We ran DFT (PBE) on HfTi2VSi4 (space group Pmmm) (remark: without LO-TO splitting) and found that its highest phonon wavenumber at q = 0 (without LO–TO splitting) is 379 cm-1.

When an isolated sheet of MoSSe is calculated with PET-OMat-S (machine-learned potential) (remark: without LO-TO splitting), the highest phonon wavenumber at q = 0 (without LO–TO splitting) is 432 cm-1.

When B2 nickel monoaluminide (in the NiGa lattice) is calculated with MACE-MPA-0 (machine-learned potential) (remark: without LO-TO splitting), the highest phonon wavenumber at q = 0 (without LO–TO splitting) is 252 cm-1.

When an isolated sheet of copper(I) bromide (in the CuI lattice) is calculated with DFT-LDA (remark: without LO-TO splitting), the highest phonon wavenumber at q = 0 (without LO–TO splitting) is 189 cm-1.

When Sn3SiO8 (space group Immm) is calculated with DFT (PBEsol) (remark: without LO-TO splitting), the highest phonon wavenumber at q = 0 (without LO–TO splitting) is 797 cm-1.

When Ag2BiAsSnS6 (space group P312) is calculated with MACE-MPA-0 (machine-learned potential) (remark: without LO-TO splitting), the highest phonon wavenumber at q = 0 (without LO–TO splitting) is 263 cm-1.

We ran DFT (PBEsol) on rock-salt cesium fluoride (space group Fm-3m) (remark: without LO-TO splitting) and found that its highest phonon wavenumber at q = 0 (without LO–TO splitting) is 115 cm-1. Experimentally, CsF (Fm-3m) has a highest zone-centre phonon of 127 cm⁻¹ (film, far-infrared transmission).

We ran PET-OMAD-S (machine-learned potential) on TlInSSe (space group P4/mmm) (remark: without LO-TO splitting) and found that its highest phonon wavenumber at q = 0 (without LO–TO splitting) is 168 cm-1.

When ZrSSe (space group P3m1) is calculated with PBE+D3(BJ) (remark: without LO-TO splitting), the highest phonon wavenumber at q = 0 (without LO–TO splitting) is 310 cm-1.

We ran MACE-MPA-0 (machine-learned potential) on Ru4GeSi (space group P-6m2) (remark: without LO-TO splitting) and found that its highest phonon wavenumber at q = 0 (without LO–TO splitting) is 309 cm-1.

We ran DFT-LDA on Hg5S4Te (space group I-4m2) (remark: without LO-TO splitting) and found that its highest phonon wavenumber at q = 0 (without LO–TO splitting) is 267 cm-1.

We ran MACE-MPA-0 (machine-learned potential) on TiVO4 (space group Pc) (remark: without LO-TO splitting) and found that its highest phonon wavenumber at q = 0 (without LO–TO splitting) is 742 cm-1.

When CdZnSe2 (space group P3m1) is calculated with DFT (r2SCAN) (remark: without LO-TO splitting), the highest phonon wavenumber at q = 0 (without LO–TO splitting) is 208 cm-1.

When LaGaIn2O6 (space group R3) is calculated with MACE-MPA-0+D3(BJ) (machine-learned potential) (remark: without LO-TO splitting), the highest phonon wavenumber at q = 0 (without LO–TO splitting) is 609 cm-1.

When FePt4Ni3 (space group P4mm) is calculated with EAM (force field) (remark: without LO-TO splitting), the highest phonon wavenumber at q = 0 (without LO–TO splitting) is 261 cm-1.

We ran SevenNet-0 (machine-learned potential) on silicon pyrophosphate (space group P63/m) ((0001) in-plane biaxial strain of +3%, no out-of-plane cell relaxation) (remark: without LO-TO splitting) and found that its highest phonon wavenumber at q = 0 (without LO–TO splitting) is 1166 cm-1. When unstrained SiP2O7 (cubic, Pa-3) is measured, the highest zone-centre phonon is 1234 cm⁻¹ (polycrystal, Ag mode, Raman spectroscopy).

We ran PET-OMat-S (machine-learned potential) on Al3AsSb2 (space group Imm2) (+0.8% (001) biaxial strain) (remark: without LO-TO splitting) and found that its highest phonon wavenumber at q = 0 (without LO–TO splitting) is 329 cm-1.

We ran MACE-MPA-0 (machine-learned potential) on RuBC (space group P-6m2) (remark: doubtful: it relaxed to a cell whose proportions differ from the given one's by over 8%; without LO-TO splitting) and found that its highest phonon wavenumber at q = 0 (without LO–TO splitting) is 678 cm-1.

When FeCoAgPb (space group F-43m) is calculated with PET-OMat-S (machine-learned potential) (remark: without LO-TO splitting), the highest phonon wavenumber at q = 0 (without LO–TO splitting) is 147 cm-1.

When NaAu2Ag2P4 (space group P-3m1) is calculated with PET-OMat-S (machine-learned potential) (remark: without LO-TO splitting), the highest phonon wavenumber at q = 0 (without LO–TO splitting) is 581 cm-1.

We ran Stillinger-Weber (force field) on CdHgSeTe (space group R3m) (+2% (0001) biaxial strain) (remark: without LO-TO splitting) and found that its highest phonon wavenumber at q = 0 (without LO–TO splitting) is 235 cm-1.

When 3C-silicon carbide (space group F-43m) is calculated with DFT (PBE) (remark: without LO-TO splitting), the highest phonon wavenumber at q = 0 (without LO–TO splitting) is 775 cm-1. Experiment gives it a highest zone-centre phonon of 797.5 cm⁻¹ (3C (zinc blende), 292 K, FTIR reflectance).

We ran PET-OMAD-S (machine-learned potential) on an isolated sheet of WMoS4 (under an in-plane biaxial strain of -1%) (remark: without LO-TO splitting) and found that its highest phonon wavenumber at q = 0 (without LO–TO splitting) is 454 cm-1.

When Li2CdPb (space group Fm-3m) is calculated with PBE+D3 (remark: without LO-TO splitting), the highest phonon wavenumber at q = 0 (without LO–TO splitting) is 280 cm-1.